First-principles data

1. NiAs-type CrTe (P63/mmc), +0.75% shear strain between [11-20] and [0001]: DFT (LDA) average DOS within approximately ±0.2 eV of the Fermi level 0.737 states/eV per atom, average band velocity magnitude at EF 3.737 10⁵ m/s, electron spin polarization in an energy window around EF 37.68 %, maximum atom-resolved spin moment 3.377 Bohr magnetons, total energy per atom referenced to zero strain 0.200 meV per atom, shearing stress 0.412 GPa; vs lab value: unstrained CrTe (NiAs type, P63/mmc): ordered moment 2.45 μB (for Cr)
2. monoclinic Ga5InPAs5 (Cm), +3% biaxial strain in the (010) plane, other dimensions held: PBE+D3(BJ) total energy per atom referenced to zero strain 20.29 meV per atom, mean in-plane stress (negative in compression) 4.240 GPa
3. trigonal CrW3N4 (P3m1): DFT-PBEsol total magnetic moment per atom 0.24 Bohr magnetons per atom
4. trigonal Cd3Se2Te (P3m1), +2.25% uniaxial strain along [0001]: bond-order (force field) volume 29.8 Å³/atom
5. Ta3Ir3Ge2Si (P-6): MACE-MPA-0 (machine-learned potential) (remark: without LO-TO splitting) highest-frequency Γ mode without LO–TO splitting 421 cm^-1
6. hexagonal PtLi2 (P6/mmm): WC average band velocity magnitude at EF 8.109 10⁵ m/s, Voigt–Reuss–Hill shear modulus 33.82 GPa, E_Hill 88.23 GPa, elastic stiffness c11 108.4 GPa, elastic stiffness c12 37.74 GPa, elastic stiffness c13 42.51 GPa
7. tetragonal SnHfSr2O6 (I4/m): SCAN calculated VBM–CBM gap 4.88 eV
8. orthorhombic GeSb2SeTe3 (Imm2): PET-MAD-S 1.6 (machine-learned potential) minimum optical phonon frequency ω_min at the Γ point (imaginary modes negative) -98.32 cm^-1
9. trigonal Fe2Mn (P-3m1), +0.75% biaxial strain in the (0001) plane: WC average DOS within approximately ±0.2 eV of the Fermi level 1.276 states/eV per atom, average band velocity magnitude at EF 2.704 10⁵ m/s, electron spin polarization in an energy window around EF 51.26 %, maximum atom-resolved spin moment 2.094 Bohr magnetons
10. tetragonal Fe2VTi (P4/mmm), +3.6% uniaxial strain along [001], other dimensions held: DFT-PBEsol mean nearest-neighbour (NN) spacing 2.497 angstrom, minimum first-shell coordination distance d_min of Ti 2.569 angstrom, distance from Ti to its farthest first-shell neighbor 2.569 angstrom
11. orthorhombic HfGeS4 (Cmmm), at 1 GPa: LAK calculated VBM–CBM gap 0.00 eV
12. tetragonal Co6WTi (P4/mmm), +0.75% biaxial strain in the (001) plane: PET-OMat-S (machine-learned potential) total energy per atom referenced to zero strain 1.193 meV per atom, mean in-plane stress (negative in compression) 2.196 GPa
13. Ti3V2N5 (Immm), -1% uniaxial strain along [100]: DFT-r2SCAN volume 9.1 Å³/atom
14. trigonal CdSrBaAs2 (P3m1): DFT-PBEsol bulk modulus B 42 GPa
15. In2AlAsSb2 (I-4m2): optB88-vdW bulk modulus B 44 GPa
16. hexagonal ZnTe (P6422): Stillinger-Weber (force field) (remark: doubtful: it relaxed to a cell whose proportions differ from the given one's by over 8%) minimum optical phonon frequency ω_min at the Γ point (imaginary modes negative) 58.48 cm^-1
17. wurtzite AlN, +0.5% uniaxial strain along [0001]: DFT-PBE mh* (harmonic average over directions) 0.666 mₑ
18. monoclinic NbV2TiO8 (Pm), -2% biaxial strain in the (010) plane: PET-OMat-S (machine-learned potential) volume 17.3 Å³/atom
19. Al3GaO6 (R3): PBE0 calculated direct band gap 7.540 eV; vs lab value: Al3GaO6 (alloy, R-3c): band gap 7.88 eV (film, XPS energy-loss onset)
20. orthorhombic Sn2SSe (Pmn21), +1% uniaxial strain along [001]: vdW-DF-C09 calculated direct band gap 0.880 eV
21. monoclinic VTaO5 (Pm), at 9 GPa: DFT (LDA) (remark: doubtful) effective mass of electrons 1.15 mₑ
22. L12 LaSn3 (Pm-3m): DFT-PBEsol average band velocity magnitude at EF 6.297 10⁵ m/s, Voigt–Reuss–Hill shear modulus 33.16 GPa, E_Hill 84.88 GPa, elastic stiffness c11 94.85 GPa, elastic stiffness c12 48.97 GPa, elastic stiffness c44 42.44 GPa; vs lab value: Young's modulus 64 GPa (nanoindentation), C11 70.5 GPa (295 K, inelastic neutron scattering), C12 42 GPa (295 K, inelastic neutron scattering), C44 33.5 GPa (295 K, inelastic neutron scattering)
23. orthorhombic In2BSbAs2 (Imm2), -2.25% biaxial strain in the (001) plane: DFT-PBEsol distance from B to its farthest first-shell neighbor 2.062 angstrom, lattice strain Δd/d0 of the (001) planes 1.993 %
24. trigonal Ga3P2As (P3m1): GFN1-xTB (tight binding) elastic stiffness c44 31.87 GPa
25. rhombohedral HfSiC2 (R3m): DFT-PBE (remark: doubtful) mh* (harmonic average over directions) 1.348 mₑ
26. tetragonal BaTiO3 (P4mm), +1.5% biaxial strain in the (100) plane, other dimensions held: CHGNet 0.3.0+D3(BJ) (machine-learned potential) total energy per atom referenced to zero strain 5.181 meV per atom, mean in-plane stress (negative in compression) 4.050 GPa
27. gamma-Si3N4: PET-OMAD-S (machine-learned potential) Voigt–Reuss–Hill shear modulus 246.3 GPa, E_Hill 584.8 GPa, energy difference ΔE with respect to the P63/m phase 73.49 meV per atom; vs lab value: shear modulus 148 GPa (γ, spinel, nanoindentation), Young's modulus 583.8 GPa (cubic spinel (gamma), ceramic, Brillouin scattering)
28. trigonal GaGe2SbTe5 (P3m1), -1.5% biaxial strain in the (0001) plane: rVV10 volume 29.6 Å³/atom
29. TaNbN2 (P4/mmm): MACE-MPA-0 (machine-learned potential) (remark: without LO-TO splitting) highest-frequency Γ mode without LO–TO splitting 417 cm^-1
30. tetragonal TiPbO3: GW (G0W0 from PBE) calculated VBM–CBM gap 3.49 eV
31. monoclinic Hf2Si2SO7 (Cm), +5.4% shear strain between [100] and [010]: HSE06@PBE calculated direct band gap 5.196 eV
32. LiGaGe-type ZnLiSb, at 3 GPa: DFT-r2SCAN effective mass of electrons 0.32 mₑ